{"formula": "cubic CuIn₅S₈", "sg": "F4̄3m, No. 216", "xc": "HSE06", "calculated band gap [eV]": 1.08, "measured": "CuIn5S8 (alloy, Fd-3m): band gap = 1.5 eV (optical gap)"}
{"formula": "trigonal AlGeO₃", "sg": "P3̄1m, No. 162", "xc": "r2SCAN+rVV10", "calculated band gap [eV]": 4.09}
{"formula": "orthorhombic ZnGeO₃ (zinc metagermanate)", "sg": "Pnma, No. 62", "xc": "r2SCAN", "calculated band gap [eV]": 2.76}
{"formula": "Cu2GaAlSe2S2", "sg": "C2", "xc": "DD-r2SCANH with spin-orbit coupling", "calculated band gap [eV]": 2.30}
{"formula": "monoclinic HfSnO₄", "sg": "P2/c, No. 13", "case": "start: r²SCAN", "xc": "GW (G0W0 from r2SCAN)", "calculated band gap [eV]": 5.66}
{"formula": "Ni7Pd", "sg": "Fm-3m", "xc": "r2SCAN", "calculated band gap [eV]": 0.00}
{"formula": "α-Sr₂GeN₂", "xc": "r2SCAN", "calculated band gap [eV]": 0.00}
{"formula": "NaVF6", "sg": "C2/m", "xc": "r2SCAN", "calculated band gap [eV]": 3.63}
{"formula": "monoclinic Ag₂Nb₄O₁₁", "sg": "Cc, No. 9", "xc": "HSE06", "calculated band gap [eV]": 3.76, "measured": "Ag2Nb4O11 (R3c): band gap = 3.1 eV"}
{"formula": "trigonal SrFeIrO₆", "sg": "P312, No. 149", "xc": "HSE06", "calculated band gap [eV]": 1.38}
{"formula": "rhombohedral Y₄Ti₃SnO₁₄", "sg": "R3̄m, No. 166", "xc": "G0W0 with spin-orbit coupling", "calculated band gap [eV]": 5.10}
{"formula": "monoclinic KAsS₂", "sg": "Cc, No. 9", "xc": "HSE06", "calculated band gap [eV]": 2.78}
{"formula": "rhombohedral Sc₂BiTe", "sg": "R3̄m, No. 166", "xc": "r2SCAN+rVV10", "calculated band gap [eV]": 0.00}
{"formula": "Bi2(TeO3)3", "sg": "P21/c", "xc": "HSE06", "calculated band gap [eV]": 4.28}
{"formula": "triclinic BaSrPrNbO₆", "sg": "P1̄, No. 2", "xc": "HSE06", "remark": "4f levels left out", "calculated band gap [eV]": 4.68}
{"formula": "tetragonal BaCu₂Sb₂", "sg": "P4/nmm, No. 129", "xc": "HSE06", "calculated band gap [eV]": 0.00}
{"formula": "monoclinic Y₂RhSi₂", "sg": "C2/m, No. 12", "xc": "r2SCAN+rVV10", "calculated band gap [eV]": 0.00}
{"formula": "Ag2SiS3", "sg": "Cmc21", "xc": "HSE06", "calculated band gap [eV]": 2.31}
{"formula": "rhombohedral SnGeO₃", "sg": "R3̄, No. 148", "xc": "r2SCAN+rVV10", "calculated band gap [eV]": 2.24}
{"formula": "orthorhombic FeIn₁₂V₃O₂₈", "sg": "Imm2, No. 44", "xc": "r2SCAN", "calculated band gap [eV]": 1.30}
{"formula": "chalcopyrite copper gallium ditelluride", "xc": "r2SCAN+rVV10", "calculated band gap [eV]": 0.79, "measured": "band gap = 1.23 eV (chalcopyrite)"}
{"formula": "trigonal Ti₈H", "sg": "P3̄m1, No. 164", "xc": "r2SCAN", "calculated band gap [eV]": 0.00}
{"formula": "monoclinic HgC₄N₂H₁₄Cl₄", "sg": "P2₁/c, No. 14", "xc": "HSE06", "calculated band gap [eV]": 3.41}
{"formula": "monoclinic Ag₂In₂SiS₆", "sg": "Cc, No. 9", "xc": "HSE06", "calculated band gap [eV]": 2.09, "measured": "band gap = 2.41 eV (monoclinic)"}